C8H12Br4 (P21/c): calculated and measured properties

Volume
- calculated, r²SCAN+rVV10: 11.73 Å³/atom
- expt.: 12.15 Å³/atom (143 K, diffraction)